{"formula": "Ag2HgPbTe4", "sg": "I-42m, tetragonal", "xc": "SG4", "volume [Å³/atom]": 33.6}
{"formula": "ScInSSe", "sg": "R3m, rhombohedral", "xc": "DFT (PBEsol)", "volume [Å³/atom]": 23.0}
{"formula": "Ta2AgAl", "sg": "I4/mmm, tetragonal", "xc": "SOGGA", "volume [Å³/atom]": 16.5}
{"formula": "C", "sg": "Fd-3m, cubic", "case": "+1.2% uniaxial deformation along [111]", "xc": "DFT (PBEsol)", "volume [Å³/atom]": 5.7, "observed": "unstrained C (Fd-3m): volume 5.67 Å³/atom (diffraction)"}
{"formula": "PtH2Br2", "sg": "Cmmm, orthorhombic", "xc": "DFT-LDA", "volume [Å³/atom]": 16.5}
{"formula": "ScInNb2S8", "sg": "P2, monoclinic", "xc": "DFT-LDA", "volume [Å³/atom]": 20.0}
{"formula": "MgInAlO4", "sg": "R3m, rhombohedral", "case": "-1% uniaxial deformation along [0001]", "xc": "r2SCAN meta-GGA", "volume [Å³/atom]": 11.1}
{"formula": "TiMoPt2Al4", "sg": "Pmmm, orthorhombic", "xc": "HSEsol", "volume [Å³/atom]": 14.6}
{"formula": "TiMoRu3Co3", "sg": "P-4m2, tetragonal", "xc": "HSE06 hybrid DFT", "volume [Å³/atom]": 12.5}
{"formula": "Au4In2Sn3BiSb2", "sg": "I-42m, tetragonal", "xc": "r2SCAN meta-GGA", "volume [Å³/atom]": 25.8}
{"formula": "TiPt8", "sg": "I4/mmm, tetragonal", "xc": "r2SCAN meta-GGA", "volume [Å³/atom]": 15.2, "observed": "volume 14.96 Å³/atom (diffraction)"}
{"formula": "Ga3AlN3Sb", "sg": "Cm", "case": "-2.4% biaxial strain in the (001) plane", "xc": "r2SCAN meta-GGA", "volume [Å³/atom]": 14.3}